ordered In$_{0.5}$Ga$_{0.5}$Te, 2D form by DFT (PBEsol) (remark: doubtful) => VBM depth below vacuum 5.27 eV
potassium tantalum niobium oxide K$_{2}$TaNbO$_{6}$ in P4mm, -2% biaxial strain in the (001) plane by DFT (PBE) => strain energy per atom 10.86 meV atom⁻¹, average of the two in-plane principal stresses (tension taken as positive) -5.840 GPa
niobium telluride Nb$_{3}$Te$_{4}$ in P6$_{3}$/m by PET-MAD-S 1.6 (machine-learned potential) => bulk modulus 54 GPa; vs lab value: bulk modulus = 70 GPa (synchrotron powder X-ray diffraction in a diamond anvil cell)
ordered Si$_{0.5}$Ge$_{0.5}$ in I$\bar{4}$m2, +3% uniaxial strain along [110], other dimensions held by HSE06@PBE => calculated band gap 0.91 eV; vs lab value: Si0.5Ge0.5 (alloy, amorphous): optical gap = 1.45 eV (film, hydrogenated a-Si,Ge:H, about 50 at.% Ge, glow discharge, Tauc plot)
C40 WSi$_{2}$ by DFT (PBE) => atomic volume 13.6 A^3/atom; vs lab value: WSi2 (I4/mmm): volume = 13.48 Å³/atom (diffraction)
Na2HCl in R-3m, +1% biaxial strain in the (0001) plane by PBE+D2 => strain energy per atom 0.567 meV atom⁻¹, average of the two in-plane principal stresses (tension taken as positive) 0.501 GPa
ordered Sc$_{0.75}$Al$_{0.25}$N in P$\bar{4}$3m, +0.75% uniaxial strain along [110] by DFT (PBEsol) => CBM effective mass 0.48 m_e
orthorhombic ScLaO$_{3}$ in Pnma by DFT (PBE) => calculated smallest direct gap 4.033 eV; vs lab value: band gap = 6.0 eV (onset of optical conductivity)